Calculated properties

compound; space group; system; lab value; theory; remark; result
ordered W₀.₅Mo₀.₅SSe; P-6m2; neutral W-on-Se antisite, 24-atom cell, from the pure elements; -; GGA-PBE; doubtful: it includes the strain energy of another functional's geometry; formation energy 5.64 eV
scrutinyite (PbO₂); -; -; volume = 13.49 Å³/atom (diffraction); GGA-PBEsol; -; volume 13.7 Å³ per atom
WSi2; -; (0001) film, about 9 Å thick, with Cu for the outermost Si; -; r2SCAN meta-GGA; -; work function 4.92 eV
6R-CaGe₂; -; (11-20) surface plane, 8.0 Å film; -; GGA-PBEsol; doubtful; work function 3.70 eV
ordered Hf₀.₂₅Ti₀.₂₅Zr₀.₅SiO₄; C2; neutral O-site vacancy (site 3 of 8), 24-atom cell; -; PBE0; -; calculated gap between filled and empty levels 2.702 eV
ordered Ba₀.₅Ca₀.₅Ga₂P₂; P-3m1; neutral F at an interstitial site, 30-atom cell; -; r2SCAN+SOC; -; density of states within about 0.4 eV of the Fermi level 0.099 states/eV per atom
MoWTaS₆; Cm; neutral S-site vacancy (site 3 of 6), 27-atom cell, from the pure elements; -; r2SCAN meta-GGA; doubtful: it includes the strain energy of another functional's geometry; formation energy 3.11 eV
β-ZrSi; Cmcm; (001) surface, 9.4 Å film; -; GGA-PBEsol; -; work function 3.64 eV
hcp Ag; -; (0001) surface plane, 9.6 Å film; Ag (Fm-3m): work function = 4.7 eV (mean of literature values); GGA-PBE; -; work function 4.45 eV
ordered CsBr₀.₅Cl₀.₅; R-3m; (11-20) surface plane, 10.0 Å film; -; GGA-PBEsol; -; electron affinity 1.34 eV
NaLaOSe; R3m; (11-20) surface, 12.0 Å film; -; r2SCAN meta-GGA; -; calculated smallest direct gap 2.229 eV
Th₃B₂C₃; P2/m; Ga at the B position, 1 in 8; -; r2SCAN meta-GGA; -; substitution energy 1.04 eV
AlSb; F-43m; (110) surface plane, 4.4 Å film; electron affinity = 3.6 eV (single crystal, (110) face, 300 K); rVV10; -; electron affinity 3.75 eV
ordered W₀.₅Mo₀.₅; Cmme; (010) surface plane, 4.4 Å film; -; EAM (force field); -; surface energy 2.36 J/m²
zinc-blende TaC; -; B at the C position, 1 in 16; -; GGA-PBEsol; -; density of states within about 0.4 eV of the Fermi level 0.378 states/eV per atom
NiCoGeSi; P2₁; -; -; GGA-PBE; -; "lattice constant a 4.559 Å; lattice constant b 4.582 Å; lattice constant c 4.578 Å; density 7.585 g/cm³; mean distance to the nearest neighbour 2.351 Å; β of the conventional cell 90.93 °"